GGA-PBEsol predicts that BeO in F-43m has a polycrystalline Poisson's ratio ν (Hill average) of 0.214, a polycrystalline longitudinal sound velocity of 11.82 km s⁻¹, a polycrystalline transverse sound velocity of 7.130 km s⁻¹ and a Debye temperature from elastic wave velocities of 1234 K. When BeO (P63mc) is measured, the longitudinal speed of sound is 12.16 km/s (298 K) and the Debye temperature is 1173 K. When BeO (hexagonal, P63mc) is measured, the Poisson's ratio is 0.26 (ceramic, 99.5% pure). When BeO (wurtzite, P63mc) is measured, the transverse speed of sound is 7.411 km/s (298 K, Hill average of single-crystal elastic constants, ultrasonic pulse).
r²SCAN predicts that alpha-elemental tin in Fd-3m, #227 (remark: doubtful: two programs disagree under PBEsol) has a polycrystalline Poisson's ratio ν (Hill average) of 0.253. As measured, Sn (I41/amd) has a Poisson's ratio of 0.36.
r2SCAN+SOC predicts that cubic dimagnesium silicide has a polycrystalline Poisson's ratio ν (Hill average) of 0.161, a polycrystalline longitudinal sound velocity of 7.974 km s⁻¹, a polycrystalline transverse sound velocity of 5.068 km s⁻¹ and a Debye temperature from elastic wave velocities of 600.3 K. When it is measured, the Poisson's ratio is 0.18 and the Debye temperature is 450 K (300 K).
r²SCAN predicts that antifluorite Mg2Sn in Fm-3m has a polycrystalline Poisson's ratio ν (Hill average) of 0.191, a polycrystalline longitudinal sound velocity of 5.132 km s⁻¹, a polycrystalline transverse sound velocity of 3.173 km s⁻¹ and a Debye temperature from elastic wave velocities of 353.4 K. In the lab, it shows a Debye temperature of 240 K.
DFT-LDA predicts that zinc-blende GaAs in F-43m has a polycrystalline Poisson's ratio ν (Hill average) of 0.241, an empirical Vickers hardness estimate of 6.930 GPa, a polycrystalline longitudinal sound velocity of 4.988 km s⁻¹, a polycrystalline transverse sound velocity of 2.913 km s⁻¹ and a Debye temperature from elastic wave velocities of 342.2 K. In the lab, GaAs (F-43m) shows a Poisson's ratio of 0.29 (sphalerite), a Knoop hardness of 7.35 GPa (Knoop microindentation), a longitudinal speed of sound of 5.24 km/s, a transverse speed of sound of 3.35 km/s (300 K) and a Debye temperature of 345 K (calorimetric, low-temperature T^3 limit of the heat capacity).
DFT-LDA predicts that perovskite potassium trifluoromagnesate has a polycrystalline Poisson's ratio ν (Hill average) of 0.247, a polycrystalline longitudinal sound velocity of 7.034 km s⁻¹, a polycrystalline transverse sound velocity of 4.077 km s⁻¹ and a Debye temperature from elastic wave velocities of 588.6 K. In the lab, KMgF3 (Pm-3m) shows a Poisson's ratio of 0.233 (cubic perovskite, 293 K, Hill average of single-crystal elastic constants, ultrasonic pulse), a longitudinal speed of sound of 6.683 km/s (perovskite, single crystal, 298 K, Hill average of single-crystal constants, ultrasonic pulse), a transverse speed of sound of 3.938 km/s (cubic perovskite, 298 K, Hill average of single-crystal elastic constants, ultrasonic pulse) and a Debye temperature of 557 K (cubic perovskite, 298 K, from elastic constants, from room-temperature elastic constants, Hill average, ultrasonic pulse).
revTPSS gives cubic perovskite lead hafnium oxide (at 5 GPa) a polycrystalline Poisson's ratio ν (Hill average) of 0.289, a polycrystalline longitudinal sound velocity of 5.590 km s⁻¹, a polycrystalline transverse sound velocity of 3.045 km s⁻¹ and a Debye temperature from elastic wave velocities of 423.6 K.
GGA-PBEsol gives ordered Al0.25In0.75P in P-43m, #215 a polycrystalline Poisson's ratio ν (Hill average) of 0.291, an empirical Vickers hardness estimate of 5.246 GPa, a polycrystalline longitudinal sound velocity of 5.243 km s⁻¹, a polycrystalline transverse sound velocity of 2.849 km s⁻¹ and a Debye temperature from elastic wave velocities of 328.0 K.
DFT-LDA predicts that cubic ZrO2 in Fm-3m has a polycrystalline Poisson's ratio ν (Hill average) of 0.311, a polycrystalline longitudinal sound velocity of 8.147 km s⁻¹, a polycrystalline transverse sound velocity of 4.269 km s⁻¹ and a Debye temperature from elastic wave velocities of 646.6 K. Experiment gives it a Poisson's ratio of 0.31 (cubic, 298 K). Experiment gives ZrO2 (phase not stated) a longitudinal speed of sound of 7020 m/s (ceramic, sample density 5.70 g/cm3) and a transverse speed of sound of 3660 m/s (ceramic, sample density 5.70 g/cm3).
r²SCAN predicts that Lu3PbS4 in Pm-3m, #221 has a polycrystalline Poisson's ratio ν (Hill average) of 0.295, a polycrystalline longitudinal sound velocity of 4.158 km s⁻¹, a polycrystalline transverse sound velocity of 2.241 km s⁻¹ and a Debye temperature from elastic wave velocities of 269.5 K.
DFT-LDA gives vacancy-ordered double perovskite Cs2PbCl6 in Fm-3m a polycrystalline Poisson's ratio ν (Hill average) of 0.286, a polycrystalline longitudinal sound velocity of 2.713 km s⁻¹, a polycrystalline transverse sound velocity of 1.486 km s⁻¹ and a Debye temperature from elastic wave velocities of 161.6 K.
r²SCAN gives cubic caesium lead chloride in Pm-3m, #221 a polycrystalline Poisson's ratio ν (Hill average) of 0.316, a polycrystalline longitudinal sound velocity of 3.101 km s⁻¹, a polycrystalline transverse sound velocity of 1.609 km s⁻¹ and a Debye temperature from elastic wave velocities of 161.5 K. Measurements on it find a Poisson's ratio of 0.373 (cubic perovskite, 323 K, Hill average of single-crystal constants, pulse ultrasonic elastic constants), a longitudinal speed of sound of 2.594 km/s (cubic perovskite, single crystal, 323 K, isotropic Hill average from single-crystal elastic constants, ultrasonic pulse), a transverse speed of sound of 1.166 km/s (cubic perovskite, 323 K, isotropic Hill average from single-crystal constants, pulse ultrasonic elastic constants) and a Debye temperature of 119 K (cubic perovskite, 323 K, from elastic constants, from Hill average velocities, pulse ultrasonic elastic constants).
r2SCAN+D4 predicts that aluminium nitride in F-43m, #216 has a polycrystalline Poisson's ratio ν (Hill average) of 0.242, an empirical Vickers hardness estimate of 20.32 GPa, a polycrystalline longitudinal sound velocity of 10.95 km s⁻¹, a polycrystalline transverse sound velocity of 6.392 km s⁻¹ and a Debye temperature from elastic wave velocities of 969.1 K. Experimentally, AlN (P63mc) has a Poisson's ratio of 0.25 (ceramic, 298 K) and a longitudinal speed of sound of 10400 m/s (single crystal, thickness extensional mode). Experimentally, AlN (hexagonal, P63mc) has a Knoop hardness of 1230 kgf/mm² (load 1 kgf) and a Debye temperature of 903 K (from elastic constants, from single-crystal elastic constants). Experimentally, AlN (wurtzite, P63mc) has a transverse speed of sound of 6.333 km/s.
r2SCAN+D3(BJ) predicts that ordered GaTe0.5Se0.5 in P3m1, #156 (remark: doubtful) has a polycrystalline Poisson's ratio ν (Hill average) of 0.223.
revPBE predicts that modified-fluorite ruthenia has a polycrystalline Poisson's ratio ν (Hill average) of 0.270, a polycrystalline longitudinal sound velocity of 7.879 km s⁻¹, a polycrystalline transverse sound velocity of 4.421 km s⁻¹ and a Debye temperature from elastic wave velocities of 683.5 K. Measurements on RuO2 (P42/mnm) find a Debye temperature of 544 K (single crystal, calorimetric, T^3 term of specific heat down to 2 K).
GGA-PBEsol predicts that indium monoantimonide in F-43m, #216 (keeping the GaSb lattice) has a polycrystalline Poisson's ratio ν (Hill average) of 0.420, a polycrystalline longitudinal sound velocity of 4.208 km s⁻¹, a polycrystalline transverse sound velocity of 1.560 km s⁻¹ and a Debye temperature from elastic wave velocities of 172.6 K. As measured, unstrained InSb (sphalerite, F-43m) has a Poisson's ratio of 0.27. As measured, unstrained InSb (zincblende, F-43m) has a Debye temperature of 200 K (0 K).
GGA-PBEsol gives vanadium(II) oxide in Pm-3m, #221 a polycrystalline Poisson's ratio ν (Hill average) of 0.257, a polycrystalline longitudinal sound velocity of 9.366 km s⁻¹, a polycrystalline transverse sound velocity of 5.359 km s⁻¹ and a Debye temperature from elastic wave velocities of 831.8 K. As measured, VO (Fm-3m) has a Debye temperature of 614 K.
GGA-PBE gives NbMo2 in Fmmm a polycrystalline Poisson's ratio ν (Hill average) of 0.316, a polycrystalline longitudinal sound velocity of 6.111 km s⁻¹, a polycrystalline transverse sound velocity of 3.172 km s⁻¹ and a Debye temperature from elastic wave velocities of 415.5 K.
GGA-PBE gives magnesium titanium trioxide in Pm-3m, #221 a polycrystalline Poisson's ratio ν (Hill average) of 0.294, a polycrystalline longitudinal sound velocity of 9.137 km s⁻¹, a polycrystalline transverse sound velocity of 4.933 km s⁻¹ and a Debye temperature from elastic wave velocities of 730.8 K. Measurements on MgTiO3 (R-3) find a Debye temperature of 687 K (from elastic constants, from the density and sound velocities measured by Liebermann). Measurements on MgTiO3 (ilmenite structure, R-3) find a longitudinal speed of sound of 8.38 km/s (polycrystal) and a transverse speed of sound of 4.49 km/s (polycrystal).
r²SCAN gives rock-salt CdS in Fm-3m a polycrystalline Poisson's ratio ν (Hill average) of 0.307, a polycrystalline longitudinal sound velocity of 4.731 km s⁻¹, a polycrystalline transverse sound velocity of 2.495 km s⁻¹ and a Debye temperature from elastic wave velocities of 304.2 K. Experiment gives CdS (P63mc) a Poisson's ratio of 0.364 (isotropic average of measured elastic constants) and a longitudinal speed of sound of 4.5 km/s (300 K). Experiment gives CdS (hexagonal, point group 6mm, P63mc) a transverse speed of sound of 1800 m/s (single crystal, shear mode). Experiment gives CdS (wurtzite, P63mc) a Debye temperature of 215 K (calorimetric, low-temperature limit).
r²SCAN predicts that rock-salt lead monoselenide in Fm-3m, #225 has a polycrystalline Poisson's ratio ν (Hill average) of 0.260, a polycrystalline longitudinal sound velocity of 3.363 km s⁻¹, a polycrystalline transverse sound velocity of 1.915 km s⁻¹ and a Debye temperature from elastic wave velocities of 205.2 K. In the lab, PbSe (Fm-3m) shows a Poisson's ratio of 0.291 (isotropic average of measured elastic constants), a longitudinal speed of sound of 3200 m/s (300 K, ultrasonic pulse-echo), a transverse speed of sound of 1750 m/s, or 1.75 km/s (300 K, ultrasonic pulse-echo) and a Debye temperature of 138 K (cubic, single crystal).
r²SCAN gives rock-salt yttrium monobismuthide a polycrystalline Poisson's ratio ν (Hill average) of 0.245, a polycrystalline longitudinal sound velocity of 3.695 km s⁻¹, a polycrystalline transverse sound velocity of 2.148 km s⁻¹ and a Debye temperature from elastic wave velocities of 224.5 K.
DFT-LDA gives rock-salt VN in Fm-3m a polycrystalline Poisson's ratio ν (Hill average) of 0.283, a polycrystalline longitudinal sound velocity of 9.678 km s⁻¹, a polycrystalline transverse sound velocity of 5.322 km s⁻¹ and a Debye temperature from elastic wave velocities of 870.5 K. As measured, VN (Fm-3m) has a Debye temperature of 420 K (B1, calorimetric, computed per mole of metal atoms, not per mole of all atoms, low-temperature specific heat). As measured, VN (Fm-3m) has a Poisson's ratio of 0.256 (film, VRH average of measured elastic constants).
GGA-PBE predicts that Sn3Si5 in P-43m has a polycrystalline Poisson's ratio ν (Hill average) of 0.229, an empirical Vickers hardness estimate of 6.284 GPa, a polycrystalline longitudinal sound velocity of 5.442 km s⁻¹, a polycrystalline transverse sound velocity of 3.227 km s⁻¹, a Debye temperature from elastic wave velocities of 360.1 K and a harmonic average of the effective mass of holes over crystal directions of 0.156 m₀.